Simulation summary

## CrCl3, two-dimensional (2D) nanosheet
PBE results
largest single-site spin moment (m_max): 2.637 μB

## wurtzite MgO (P63mc), +2% biaxial strain in the (10-10) plane
PBE results
remark: without LO-TO splitting
ω_max(Γ): 515 cm-1
measured: unstrained MgO (rocksalt, Fm-3m): highest zone-centre phonon 396 cm⁻¹ (single crystal, 300 K, infrared spectroscopic ellipsometry)

## Al2AsSb (P-4m2), +1% biaxial strain in the (001) plane
GW (G0W0@PBE) results
calculated minimum direct energy gap: 1.068 eV

## tetragonal CsKMgSe2 (P-4m2, tetragonal), at 4.5 gigapascals
PBEsol results
average electron effective mass: 0.40 m0

## orthorhombic W2MoO9 (Cmmm, orthorhombic)
PW91 results
atomic volume: 15.4 A^3/atom

## trigonal Te, -0.75% axial strain in the [11-20] direction
PET-OMAD-S (machine-learned potential) results
frequency of the lowest Γ-point optical mode (negative values denote imaginary frequencies): 75.09 cm-1

## rhombohedral Hf3VWC5 (R3m, rhombohedral)
PET-OMat-S (machine-learned potential) results
frequency of the lowest Γ-point optical mode (negative values denote imaginary frequencies): 73.92 cm-1

## orthorhombic Ge3Si3C2 (Pmm2, orthorhombic), +3.6% (001) biaxial strain
PBE+D3(BJ) results
calculated energy gap: 0.00 eV